| compound | space group | case | measured | functional | remark | result |
|---|---|---|---|---|---|---|
| Sc4Zr2Ni2In | Immm, #71 | - | - | PBE | - | net magnetization 0.00 μ_B/atom |
| cotunnite HfO2 | - | - | HfO2 (phase not stated): density = 10.2 g/cm³ | PBE | - | lattice parameter along the a axis 5.553 angstrom; cell parameter along the b axis 3.331 angstrom; unit cell dimension c 6.504 angstrom; calculated density 11.62 g/cm³; average distance from each atom to its closest neighbor 2.145 angstrom; minimum distance from O to its nearest neighbors 2.141 angstrom |
| Sn2SiGeO8 | Imm2, #44 | - | - | HSE03 | - | calculated energy gap 3.37 eV |
| Zr3Al | Pm-3n | - | Zr3Al (Pm-3m): volume = 21.18 Å³/atom (diffraction) | rVV10 | - | atomic volume 21.5 Å^3/atom |
| CaSnF2I2 | - | sheet | - | LDA | doubtful | IP 6.03 eV |
| ScAlO3 | C2/m, #12 | under uniaxial strain of -1% in the [010] direction | unstrained ScAlO3 (perovskite, Pnma): density = 4.28 g/cm³ | PBE | - | lattice parameter along the a axis 11.06 angstrom; cell parameter along the b axis 2.993 angstrom; unit cell dimension c 6.639 angstrom; calculated density 3.757 g/cm³; average distance from each atom to its closest neighbor 1.925 angstrom; minimum distance from O to its nearest neighbors 1.810 angstrom |
| AlN | - | - | electronic permittivity = 4.6 | LDA | - | min. optical phonon freq. at Γ (imag. as negative) 241.6 cm⁻¹; direction-averaged optical dielectric constant 4.418 |
| PbZnSeTe | R3m | - | - | PBE | doubtful | average DOS within approximately ±0.2 eV of the Fermi level 0.095 states/eV per atom |
| SnGeTe2 | - | atomically thin sheet | - | r²SCAN | doubtful | CBM depth below vacuum 3.17 eV |
| Rb2CaZnF6 | P4/mmm, #123 | - | - | HSE06@PBE | - | calculated direct band gap 8.058 eV |
| Y4Sc2InGaN8 | Cm | -2.4% biaxial strain in the (001) plane | - | PBEsol | - | atomic volume 12.4 Å^3/atom |
| SnSi13 | R3 | on the lattice of GeSi13 | - | PET-OMAD-S (machine-learned potential) | - | elastic stiffness constant C44 40.97 GPa; Poisson's ratio (Voigt–Reuss–Hill average) 0.293; aggregate compressional wave velocity VP 7.397 km/s; transverse elastic wave velocity in the polycrystal 4.006 km/s; Debye temperature from elastic constants 488.6 K |
| SiGe9 | Imm2, #44 | - | - | PBE | - | formation energy 0.01 eV per atom |
| 1T-SnSe2 | P-3m1 | -2.25% uniaxial strain along [1-100], other dimensions held | - | PBE+D3(BJ) | - | average distance from each atom to its closest neighbor 2.703 angstrom; minimum distance from Se to its nearest neighbors 2.703 angstrom; longest Se bond length in the first coordination shell 2.726 angstrom |
| TaN | Fm-3m, #225 | constrained to the ZrN lattice | unstrained TaN (phase not stated): bulk modulus = 288 GPa | LDA | - | bulk modulus K 196 GPa |
| TaTiPd2Si4 | Pm, #6 | at a pressure of 10 GPa | - | r²SCAN | - | average DOS within approximately ±0.2 eV of the Fermi level 0.364 states/eV per atom |
| MoAl2 | P4/mmm, #123 | +1.5% equibiaxial strain in (001) | - | PBEsol | - | average DOS within approximately ±0.2 eV of the Fermi level 0.493 states/eV per atom; average vF 4.058 10⁵ m/s; strain energy per atom 5.204 meV/atom; ⟨σ∥⟩ (tension positive) 2.960 GPa |
| TiMo3S8 | P-6m2, #187 | - | - | rVV10 | - | atomic volume 18.8 Å^3/atom |
| Al4SeS3 | Pm, #6 | - | - | PBEsol | doubtful | atomic volume 23.5 Å^3/atom |
| monoclinic ZrO2 | P2_1/c, #14 | +1.6% equibiaxial strain in (010) | - | revPBE | doubtful | reciprocal of the direction-averaged inverse hole effective mass 2.661 m₀ |
| MnPtAs | F-43m, #216 | - | - | LDA | - | average DOS within approximately ±0.2 eV of the Fermi level 0.282 states/eV per atom; average vF 6.096 10⁵ m/s; spin polarisation in the vicinity of the Fermi level 83.98 %; maximum local spin moment 3.663 μB |
| Ca3Hg2 | P4/mbm, #127 | +0.75% equibiaxial strain in (110) | - | PBE | - | atomic volume 31.1 Å^3/atom |
| rutile-type SiO2 | - | - | volume = 7.75 Å³/atom (diffraction) | PBEsol | - | atomic volume 7.9 Å^3/atom |
| ZrCl | - | atomically thin sheet | - | LDA | without LO-TO splitting | ω_max(Γ) 313 cm⁻¹ |